InGa$_7$Se$_5$S$_3$, two-dimensional (2D) nanosheet by MACE-MPA-0 (machine-learned potential) => mixing energy relative to isostructural In$_8$Se$_5$S$_3$ and Ga$_8$Se$_5$S$_3$ sheets 9.038 meV atom⁻¹
RuP in Pnma, (100) surface, 8.2 Å film by DFT-PBEsol => near-Fermi-level density of states (DOS, window half-width ≈ 0.2 eV) 0.790 states/eV per atom
K2As2SnS6 in P-3, neutral As vacancy, 33-atom cell by DFT-PBE => calculated maximum gap around the Fermi energy 0.714 eV, calculated energy separation between the highest filled and lowest empty states 0.000 eV; vs expt.: K2As2SnS6 (P-3): optical gap 1.89 eV (at an unstated temperature, by diffuse reflectance, on a powder)
Na$_4$Ta$_3$NbO$_{12}$ in Im$\bar{3}$m by DFT (LDA) (remark: doubtful) => effective mass of electrons 0.38 m0
brookite TiO$_2$ in Pbca, (010) surface plane, film 9.2 angstroms in thickness by DFT-PBEsol => valence band maximum below the vacuum level 7.92 eV; vs expt.: TiO2 (anatase, I41/amd): ionisation energy 7.3 eV (valence band maximum relative to vacuum)
HfZr2TiN4 in Pmm2 by SCAN => near-Fermi-level density of states (DOS, window half-width ≈ 0.4 eV) 0.345 states/eV per atom
As$_2$Sb$_2$SeTe$_5$ in Pm, two-dimensional (2D) nanosheet, 1L by DFT-HSE06 => calculated minimum direct band gap 0.986 eV
W$_2$MoSi$_3$Ge$_3$ in C2 by DFT-PBEsol => average bond length from Si to its 10 closest atoms 2.661 Å, average bond length from Ge to its 10 closest atoms 2.664 Å
K$_3$NbO$_8$ in I$\bar{4}$2m, neutral vacant potassium site (12-fold site), 24-atom supercell, elemental reference states by MACE-MPA-0 (machine-learned potential) => formation energy E$_f$ 3.49 eV
VCrBr$_6$, two-dimensional (2D) nanosheet by WC => calculated band gap 0.00 eV
Ga4 S1 Se2 Te1 in P3m1 by PBE+D3(BJ) => cell length a 3.817 Å, c-axis lattice parameter 15.85 Å
C40 VSi$_2$ by DFT-PBEsol => near-Fermi-level density of states (DOS, window half-width ≈ 0.2 eV) 0.576 states/eV per atom